Calculated properties

Crystal	Symmetry	System	Functional	IP [eV]	observed
(110)-oriented chalcopyrite GaCuS₂ surface	-	-	r2SCAN	5.50	-
(112)-oriented tetragonal CdRaO₂ surface	#140	-	r2SCAN	4.28	-
(100)-oriented orthorhombic MoK₃N₃ surface	#63	-	r2SCAN	1.37	-
(010)-oriented orthorhombic NiK₂As₂ surface	#63	ISPIN = 1	r2SCAN	1.32	-
(010)-oriented orthorhombic AlOF surface	#62	-	r2SCAN	7.90	-
(110)-oriented orthorhombic AlNiNa₂O₄ surface	#74	-	r2SCAN	4.29	-
BaMn2P2	I4/mmm	(001) surface	r2SCAN	1.17	-
(011̄2)-oriented α-GaF₃ surface	-	-	r2SCAN	10.11	-
(101̄)-oriented monoclinic BaSb₂Te₄ surface	#14	-	r2SCAN	4.58	-
(001)-oriented monoclinic TeS₂ surface	#13	-	r²SCAN+D4	5.63	-
(310)-oriented orthorhombic Ti₄GaSbO₁₂ surface	#43	-	r2SCAN	7.92	-
(100)-oriented tetragonal Zn₃MgO₄ surface	#139	-	r2SCAN	4.94	-
(001)-oriented tetragonal MnLiP surface	#129	-	r2SCAN	3.29	-
TlAuS2	Cmcm	(010) surface	r2SCAN	4.39	-
(011)-oriented monoclinic Mo₃InF₁₂ surface	#14	-	r2SCAN	4.97	-
(110)-oriented tetragonal CaNaP surface	#129	-	r2SCAN	3.09	-
(021)-oriented orthorhombic Pt₃MgO₄ surface	#65	-	r2SCAN	5.19	-
(011̄2)-oriented trigonal BeSrO₂ surface	#152	-	r2SCAN	4.78	-
Ti2TcO6	Pnnm	(130) surface	r2SCAN	6.03	-
(010)-oriented monoclinic As₂TeSeS surface	#14	-	r²SCAN+rVV10	5.48	-
(0001)-oriented rhombohedral ScLiO₂ surface	#166	-	r2SCAN	4.47	-
(100)-oriented Rh2O3(II)-type Fe₂O₃ surface	-	-	r2SCAN	5.46	Fe2O3 (hematite (alpha, corundum type), R-3c): ionisation energy 6.6 eV (film, photoelectron spectroscopy)
Sr3As4O12I2	P-3	(0001) surface	r²SCAN+rVV10	7.57	-
(110)-oriented orthorhombic Al₃BiTe₃ surface	#20	-	r²SCAN+rVV10	5.38	-